Computed values

Y<sub>6</sub>C<sub>2</sub>I<sub>7</sub> in C2/m, #12 by r2SCAN+rVV10 -> maximum atomic magnetic moment μ<sub>max</sub> 0.06 μB, magnetization 0.02 T, magnitude of the spin polarisation P at the Fermi energy 4 %
Gd(OH)2Cl in P21/m by DFT (PBE) -> maximum atomic magnetic moment μ<sub>max</sub> 6.84 μB, magnetization 0.00 T, min(E<sub>non</sub>-FM) − E<sub>FM</sub> -1 meV per magnetic atom
Cr<sub>3</sub>O<sub>5</sub> in P-1, #2 by r2SCAN+U -> maximum atomic magnetic moment μ<sub>max</sub> 2.32 μB, magnetization 0.00 T, min(E<sub>non</sub>-FM) − E<sub>FM</sub> -6.6 meV per magnetic atom
BeFe<sub>3</sub>Ti<sub>3</sub>Si<sub>2</sub> in P-62m, #189 by DFT (PBE) -> maximum atomic magnetic moment μ<sub>max</sub> 0.75 μB, magnetization 0.02 T, magnitude of the spin polarisation P at the Fermi energy 10 %, min(E<sub>non</sub>-FM) − E<sub>FM</sub> -8 meV per magnetic atom
FePtC<sub>2</sub>N<sub>2</sub> in R-3m, #166 by r2SCAN meta-GGA -> maximum atomic magnetic moment μ<sub>max</sub> 3.21 μB, magnetization 0.00 T, magnitude of the spin polarisation P at the Fermi energy 0.0 %, min(E<sub>non</sub>-FM) − E<sub>FM</sub> -18 meV per magnetic atom
Ag<sub>2</sub>F<sub>9</sub> in P321, #150 by DFT (PBE) -> maximum atomic magnetic moment μ<sub>max</sub> 0.14 μB, magnetization 0.06 T, magnitude of the spin polarisation P at the Fermi energy 99 %, min(E<sub>non</sub>-FM) − E<sub>FM</sub> 28 meV per magnetic atom
InIrU in P-62m, #189 by r2SCAN meta-GGA -> maximum atomic magnetic moment μ<sub>max</sub> 2.14 μB, magnetization 0.00 T, magnitude of the spin polarisation P at the Fermi energy 0.0 %, min(E<sub>non</sub>-FM) − E<sub>FM</sub> -48 meV per magnetic atom
CuUAs<sub>2</sub> in P4/nmm, #129 by r2SCAN meta-GGA -> maximum atomic magnetic moment μ<sub>max</sub> 2.38 μB, magnetization 0.00 T, magnitude of the spin polarisation P at the Fermi energy 0.0 %, min(E<sub>non</sub>-FM) − E<sub>FM</sub> -112 meV per magnetic atom; vs experimental value: saturation moment per atom = 0.3175 μB (single crystal, magnetisation)